- wurtzite ZnO [P63mc]: DFT (PBEsol) computed band gap Eg 0.64 eV [experimental value: band gap 3.2 eV (bulk)]
- wurtzite InP [#186], +4.5% uniaxial strain along [0001], other dimensions held: PBE0 computed band gap Eg 1.50 eV [experimental value: InP (P63mc): band gap 1.42 eV (nanostructure, 300 K, photoluminescence)]
- SnGeSiO6 [#3]: HSE06@PBE computed band gap Eg 4.81 eV
- SiGe [P-6m2], +0.8% biaxial strain in the (10-10) plane: DFT-LDA (remark: doubtful: the gap is so narrow that the bands may be crossed or inverted) computed band gap Eg 0.02 eV [experimental value: Si0.5Ge0.5 (alloy, amorphous): optical gap 1.43 eV (film, hydrogenated a-Si,Ge:H, about 50 at.% Ge, magnetron sputtered, Tauc plot)]
- AlPSe4 [#23]: HSE06@PBE computed band gap Eg 1.90 eV
- AlAsO4 [#82]: HSE03 computed band gap Eg 6.01 eV
- InGa2Al3P6 [#8], +1.6% uniaxial strain along [001]: HSE06@PBE computed band gap Eg 2.12 eV
- ordered W0.25Mo0.75S2 [#25], +2% biaxial strain in the (010) plane: HSE06@PBE computed band gap Eg 1.17 eV